{"formula": "Ir2Co5Ni", "sg": "C2/m", "case": "+1.6% uniaxial strain along [100]", "xc": "LDA", "DOS within ~0.2 eV of E_F [states/eV per atom]": 1.399, "DOS spin polarization near E_F [%]": -16.72, "largest atomic spin magnetic moment [μ_B]": 1.623}
{"formula": "hafnium titanium vanadium nitride Hf₂Ti₃VN₆", "sg": "No. 8", "xc": "PBE", "remark": "doubtful: it includes the strain energy of another functional's geometry", "formation enthalpy [eV/atom]": -1.60}
{"formula": "PbFBr", "sg": "P4/nmm", "xc": "PBEsol", "total (electronic + ionic) dielectric constant": 40.4}
{"formula": "wurtzite HgTe", "sg": "P63mc", "xc": "PET-OMAD-S (machine-learned potential)", "bulk modulus K [GPa]": 38, "expt.": "HgTe (4-coordinated): bulk modulus 42.3 GPa"}
{"formula": "SrMnSi2O6", "sg": "C2/c", "xc": "PBE+U", "largest atomic spin magnetic moment [μ_B]": 4.640}
{"formula": "copper iron tin selenide Cu₂FeSnSe₄", "sg": "No. 121", "xc": "AM05", "remark": "doubtful: it includes the strain energy of another functional's geometry", "formation enthalpy [eV/atom]": -0.20, "expt.": "formation enthalpy -254 kJ/mol (298.15 K, calorimetry of direct synthesis from the elements)"}
{"formula": "silver phosphide AgP₂", "sg": "No. 14", "xc": "HSE06@PBE", "calculated lowest direct bandgap [eV]": 1.342}
{"formula": "intermetallic CoAgAl", "sg": "No. 216", "xc": "PBEsol", "remark": "not the ground state", "formation enthalpy [eV/atom]": 0.51}
{"formula": "potassium copper chromium sulfide K₄CuCrS₄", "sg": "No. 23", "case": "+2% biaxial strain in the (001) plane, other dimensions held", "xc": "PBEsol", "magnetization M [μB/atom]": 0.30}
{"formula": "cobalt germanide Co₃Ge₂", "sg": "No. 187", "xc": "PBEsol", "density [g/cm³]": 8.584, "avg. NN distance r_NN [Å]": 2.304, "lattice parameter along the a axis [Å]": 3.873, "c-axis lattice parameter [Å]": 4.796, "mean distance between the cobalt site and the 11 closest atoms [Å]": 2.491}
{"formula": "InGe2SbS5", "case": "sheet", "xc": "r2SCAN", "formation enthalpy [eV/atom]": -0.34}
{"formula": "lithium cobalt oxide LiCo₅O₈", "sg": "No. 53", "xc": "r2SCAN", "magnetization M [μB/atom]": 0.00}
{"formula": "Zn₄Se₃Te", "sg": "No. 156", "xc": "LDA", "formation enthalpy [eV/atom]": -0.59}
{"formula": "hafnium vanadium oxide HfVO₄", "sg": "No. 113", "case": "-1% biaxial strain in the (001) plane", "xc": "PBEsol", "DOS within ~0.4 eV of E_F [states/eV per atom]": 0.352, "DOS spin polarization near E_F [%]": 95.84, "largest atomic spin magnetic moment [μ_B]": 0.985, "E_strained − E_unstrained [meV atom⁻¹]": 2.905, "half-trace of the in-plane stress tensor (compression negative) [GPa]": -4.005}
{"formula": "calcium strontium titanium oxide Ca₂SrTi₃O₉", "sg": "No. 38", "xc": "PBEsol+U", "directionally averaged hole effective mass (harmonic mean) [m_e]": 1.178}
{"formula": "ScBN2", "sg": "P3m1", "case": "on the lattice of AlBN2", "xc": "HSE06", "calculated lowest direct bandgap [eV]": 2.789}
{"formula": "alpha-CsCl", "case": "-1.5% biaxial strain in the (111) plane", "xc": "PBE", "volume [Å³ per atom]": 36.6, "expt.": "unstrained CsCl (Pm-3m): volume 34.84 Å³/atom (diffraction)"}
{"formula": "MoW", "sg": "Pm-3m", "case": "on the lattice of NbW", "xc": "PBE", "bulk modulus K [GPa]": 216}
{"formula": "Zr4CN2", "sg": "I4/mmm", "case": "+3% uniaxial strain along [110]", "xc": "LDA", "volume [Å³ per atom]": 13.7}
{"formula": "titanium telluride Ti₂Te₃", "sg": "No. 163", "case": "+1.6% uniaxial strain along [0001]", "xc": "PET-OMat-S (machine-learned potential)", "volume [Å³ per atom]": 25.8}
{"formula": "LiNbO3-type TaLiO₃", "case": "-2% uniaxial strain along [11-20]", "xc": "PBEsol", "remark": "doubtful", "electron band mass [m_e]": 0.85}
{"formula": "Nb8C5", "sg": "R-3m", "xc": "r2SCAN", "calculated energy gap [eV]": 0.00}
{"formula": "tantalum niobium carbide TaNbC₂", "sg": "No. 156", "case": "on the lattice of TaNbN2", "xc": "LDA", "avg. NN distance r_NN [Å]": 2.027, "mean distance between the carbon site and the 4 closest atoms [Å]": 2.037}
{"formula": "CoAg₂GeO₄", "sg": "No. 7", "xc": "r2SCAN", "magnetization M [μB/atom]": 0.00}
{"formula": "Cd₃PbSe₂Te₂", "sg": "No. 6", "xc": "PBE", "remark": "doubtful", "directionally averaged hole effective mass (harmonic mean) [m_e]": 1.395}
{"formula": "VPtS4", "sg": "P2/m", "xc": "PBE+D3(BJ)", "volume [Å³ per atom]": 17.4}
{"formula": "cubic TiSrO₃", "sg": "No. 221", "case": "+1% biaxial strain in the (001) plane, other dimensions held", "xc": "HSE06", "calculated lowest direct bandgap [eV]": 3.576, "expt.": "unstrained TiSrO3 (perovskite, Pm-3m): smallest direct gap 3.75 eV (ellipsometry)"}
{"formula": "calcium iron molybdenum antimonide Ca₂FeMoSb₄", "sg": "No. 115", "case": "at 6 GPa", "xc": "revTPSS", "DOS within ~0.2 eV of E_F [states/eV per atom]": 0.483, "DOS spin polarization near E_F [%]": -3.52, "largest atomic spin magnetic moment [μ_B]": 2.353}
{"formula": "CO₂", "sg": "No. 180", "xc": "PBE", "volume [Å³ per atom]": 8.2, "expt.": "CO2 (Pa-3): volume 14.82 Å³/atom (150 K, diffraction)"}
{"formula": "Mn2Fe3", "sg": "Fmmm", "case": "-1.2% biaxial strain in the (001) plane", "xc": "optB88-vdW", "DOS within ~0.2 eV of E_F [states/eV per atom]": 1.248, "DOS spin polarization near E_F [%]": 41.84, "largest atomic spin magnetic moment [μ_B]": 2.027}
{"formula": "cesium lithium lanthanum chloride Cs₂LiLaCl₆", "sg": "No. 123", "xc": "PBE", "volume [Å³ per atom]": 32.4}
{"formula": "hafnium platinum nickel germanide Hf₂PtNiGe₂", "sg": "No. 115", "case": "+2% biaxial strain in the (001) plane", "xc": "PBEsol", "E_strained − E_unstrained [meV atom⁻¹]": 9.854, "half-trace of the in-plane stress tensor (compression negative) [GPa]": 4.474}